* CdF2 [P42/mnm], -2.4% biaxial strain in the (001) plane: PBE0@PBE calculated band gap Eg 5.65 eV [measured: unstrained CdF2 (Fm-3m): band gap = 7.8 eV (an indirect gap, at an unstated temperature)]
* CoPtAl2 [P4/mmm]: AM05 calculated band gap Eg 0.00 eV
* SrY2Si2 [P4mm]: B3LYP (remark: doubtful: the step to a band edge, which was taken from another method's bands, may not hold here) calculated band gap Eg 1.01 eV
* SrSc2PbO6 [P4/mmm]: HSE calculated band gap Eg 0.00 eV
* LiNaO [P4/nmm], ε_biax = -2.4% in the (001) plane: mBJ calculated band gap Eg 6.45 eV
* wurtzite Si0.5Ge0.5 [P6_3mc]: GW (G0W0 from PBE) calculated band gap Eg 0.88 eV [measured: Si0.5Ge0.5 (alloy, amorphous): optical gap = 1.45 eV (film, hydrogenated a-Si,Ge:H, about 50 at.% Ge, glow discharge, Tauc plot)]
* Na2HPO4 [P2_1], -1% [010] uniaxial strain: DFT-LDA calculated band gap Eg 4.85 eV
* ordered W0.5Mo0.5O3, sheet, isotropic in-plane strain of -1.5%: GGA-PBEsol calculated band gap Eg 0.00 eV
* Hf2ZrSiSe8 [Cm]: HSE06@PBE calculated band gap Eg 1.17 eV
* CdGa2GeN4 [I-4], ε_biax = +1.5% in the (001) plane: SCAN calculated band gap Eg 1.16 eV
* CoCuAl [P3m1]: PBE+D2 calculated band gap Eg 0.00 eV
* MgGaAlO4 [Imma]: HSE06@PBE calculated band gap Eg 5.69 eV
* rock-salt ZnO [Fm-3m], +4.5% shear strain between [110] and [001]: GW (G0W0 from PBE) calculated band gap Eg 1.78 eV [measured: unstrained ZnO (hexagonal): band gap = 3.2 eV (300 K, direct)]
* GeSn2S3Se3, sheet: GGA-PBEsol calculated band gap Eg 0.61 eV
* Y2AlBN4 [Pm]: MS2 calculated band gap Eg 0.49 eV
* LaFeLu2O6 [Amm2]: SCAN calculated band gap Eg 1.63 eV
* AgGa [Pm-3m]: r²SCAN+D3(BJ) calculated band gap Eg 0.00 eV
* SnF2 [P4_12_12], +0.8% [100] uniaxial strain: HSE calculated band gap Eg 4.28 eV
* PbAl2HfO6 [R32]: HSE calculated band gap Eg 3.53 eV
* GeSi2 [Imma]: GW (G0W0 from PBEsol) calculated band gap Eg 0.92 eV
* AsNbO4 [Pnna]: r²SCAN calculated band gap Eg 2.84 eV
* LiRh2Sn [Fm-3m]: GGA-PBEsol calculated band gap Eg 0.00 eV
* TiMoCN [P3m1], +1% strain along the [0001] axis, no transverse cell relaxation: GGA-PBEsol calculated band gap Eg 0.00 eV
* AuInSe2 [I4/mcm]: r²SCAN calculated band gap Eg 0.00 eV